First-principles data

r²SCAN+rVV10 run on Co2TiTa2Te4 in P-3m1 finished: V/N = 24 Å3/atom
r2SCAN meta-GGA run on Hg3Te2 in P21 finished: V/N = 35 Å3/atom
r2SCAN meta-GGA run on BaAl₂Ge₂ in I4/mmm, #139 finished: V/N = 24 Å3/atom [experiment: volume = 23.56 Å³/atom (diffraction)]
r²SCAN+rVV10 run on AcI₃ in P6₃/m, #176 finished: V/N = 42 Å3/atom
r2SCAN meta-GGA run on BiGaO3 in Pcca finished: V/N = 14 Å3/atom
r²SCAN+rVV10 run on UAsS in P4/nmm, #129 finished: V/N = 21 Å3/atom [experiment: volume = 20.18 Å³/atom (diffraction)]
GGA-PBE run on CdAuI₃ in I4₁22, #98 finished: V/N = 141 Å3/atom
r²SCAN+rVV10 run on CsTlSnSe₃ in P1̄, #2 finished: V/N = 38 Å3/atom
r2SCAN meta-GGA run on LiCaBi in Pnma, #62 finished: V/N = 26 Å3/atom
r2SCAN meta-GGA run on TlWSe₂Cl in Pca2₁, #29 finished: V/N = 26 Å3/atom
r2SCAN meta-GGA run on Mg₄NiS₅ in R3̄m, #166 finished: V/N = 17 Å3/atom
r²SCANh run on BaGa₂GeS₆ in P1, #1 finished: V/N = 24 Å3/atom
r2SCAN meta-GGA run on CrSeI in Pmmn, #59 finished: V/N = 29 Å3/atom
r2SCAN meta-GGA run on LiNi₂F₆ in P4₂/mnm, #136 finished: V/N = 10 Å3/atom
r²SCAN+U+rVV10 run on Cs2CrBr4 in P4/mmm finished: V/N = 42 Å3/atom
r2SCAN meta-GGA run on Cd₃SbI₃ in Pm, #6 finished: V/N = 42 Å3/atom
GGA-PBE run on K₆Sb₇As₇ in P3, #143 finished: V/N = 42 Å3/atom
GGA-PBE run on Cs₂CaPt₂ in Ibam, #72 finished: V/N = 40 Å3/atom
r²SCAN+rVV10 run on KTaF6 in P2/c finished: V/N = 15 Å3/atom
r2SCAN meta-GGA run on Mo₃S₄ in P6₃/m, #176 finished: V/N = 18 Å3/atom [experiment: Mo3S4 (R-3): volume = 18.99 Å³/atom (diffraction)]
GGA-PBE run on EuAu in Pm3̄m, #221 finished: V/N = 26 Å3/atom
r2SCAN meta-GGA run on Ca₇Zn₂N₁₀ in I4/mmm, #139 finished: V/N = 15 Å3/atom
GGA-PBE run on Y₂Pt₂BiSb in P4̄m2, #115 finished: V/N = 25 Å3/atom
GGA-PBE run on GdNiAu in Imm2, #44 finished: V/N = 20 Å3/atom
r²SCAN+U run on SrGdMo2O6 in P21 finished: V/N = 13 Å3/atom
r²SCAN+rVV10 run on Bi2IBr in C2/m finished: V/N = 38 Å3/atom
r2SCAN meta-GGA run on SrMgTiO₄ in P4mm, #99 finished: V/N = 12 Å3/atom
HSE06+D3 run on Hf₂SeS₅ in Pm, #6 finished: V/N = 20 Å3/atom
r2SCAN meta-GGA run on V2MnSb3 in P63/mmc finished: V/N = 21 Å3/atom
r2SCAN meta-GGA run on Li₃Mn₂Sn₂S₈ in P2, #3 finished: V/N = 23 Å3/atom
r2SCAN meta-GGA run on Li₄Zr₂Br₉Cl₃ in P1, #1 finished: V/N = 27 Å3/atom
r²SCAN+D4 run on Bi₃AlO₆ in R3, #146 finished: V/N = 14 Å3/atom